Simulation summary

Within mBJ, monoclinic Sc2Sb2SeTe5 (Cm) is found to have a calculated smallest direct gap of 0.822 eV.
hexagonal BeLu2P2S (P-6m2) was studied in PBE0@PBE, where its calculated smallest direct gap equals 2.940 eV.
Within HSE06@PBE, Ga6AlAs6Sb (Cm) (at 2 GPa) is found to have a calculated smallest direct gap of 1.219 eV.
Al2AsSb (R3m) (+2% uniaxial strain along [11-20]) was studied in r2SCAN+D3(BJ), where its calculated smallest direct gap equals 0.759 eV.
orthorhombic YAl2N3 (Cmc2_1) (under uniaxial strain of +2% in the [010] direction) was studied in PBE, where its calculated smallest direct gap equals 2.408 eV.
Within WC, orthorhombic HfZr3O8 (Amm2) (under uniaxial strain of +1.5% in the [100] direction) is found to have a calculated smallest direct gap of 4.127 eV.
Within HSE06@PBE, zinc-blende GaN (F-43m) is found to have a calculated smallest direct gap of 2.743 eV. In the lab, GaN (F-43m) shows a band gap of 3.3 eV (zincblende, 0 K).
rhombohedral GaP (R-3m) was studied in GW (G0W0 from PBE), where its calculated smallest direct gap equals 1.875 eV. In experiments on GaP (zincblende, F-43m), the smallest direct gap is 2.78 eV (300 K).
monoclinic Ga6AlP2As5 (Cm) (under uniaxial strain of +1% in the [100] direction) was studied in HSE06@PBE (remark: doubtful: the k-mesh, or the interpolation on it, may be too coarse), where its calculated smallest direct gap equals 1.425 eV.
orthorhombic Pb2ZrTiO6 (Amm2) ((001) plane strained biaxially by +4.5%) was studied in PBEsol, where its calculated smallest direct gap equals 2.582 eV.
A freestanding sheet of GeSe was studied in HSEsol, where its calculated smallest direct gap equals 3.246 eV.
alarsite (AlAsO4) (in the unit cell of GaAsO4) was studied in PBEsol, where its calculated smallest direct gap equals 3.985 eV.
Within PBEsol, orthorhombic HfWO5 (Pmn2_1) is found to have a calculated smallest direct gap of 1.072 eV.
tetragonal NaTaSO2 (P4/mmm) (under biaxial strain of +2% in the (110) plane, other dimensions fixed) was studied in WC, where its calculated smallest direct gap equals 1.313 eV.
Within AM05, rhombohedral InAl2GaS6 (R3) ((11-20) plane strained biaxially by +2.4%) is found to have a calculated smallest direct gap of 1.608 eV.
tetragonal NaAg2PS4 (I-42m) (under uniaxial strain of -3.6% in the [001] direction) was studied in LDA, where its calculated smallest direct gap equals 1.881 eV.
Within vdW-DF2, tetragonal KAlH4 (I-4m2) is found to have a calculated smallest direct gap of 4.351 eV.
Within HSE06@PBE, LuAlO3 (P63/mmc) (-1.5% biaxial strain in the (10-10) plane, other dimensions held) is found to have a calculated smallest direct gap of 6.081 eV.
Within HSE06@PBE, InAlP2 (R3m) (on the lattice of GaAlP2) is found to have a calculated smallest direct gap of 2.959 eV. Experiment gives In0.5Al0.5P (zincblende random alloy, F-43m) a smallest direct gap of 2.6 eV (film, low-temperature optical absorption).
Within GFN1-xTB (tight binding), trigonal TiO2 (P3_221) (under uniaxial strain of -1.6% in the [1-100] direction) is found to have a calculated smallest direct gap of 3.197 eV. Experiment gives unstrained TiO2 (anatase, I41/amd) a smallest direct gap of 3.5 eV.
Within HSE06@PBE, hexagonal H4NF (P6_3mc) (under +4.5% shear between [1-100] and [0001]) is found to have a calculated smallest direct gap of 8.230 eV.
tetragonal NaAuRe2O8 (I-4) (under 4.5 GPa pressure) was studied in BLYP, where its calculated smallest direct gap equals 1.116 eV.
Within HSE06, tetragonal BiAsO4 (I-4) (under 0.5 GPa pressure) is found to have a calculated smallest direct gap of 4.661 eV.
monoclinic AlGaS3 (C2/m) was studied in HSE06@PBE, where its calculated smallest direct gap equals 1.842 eV.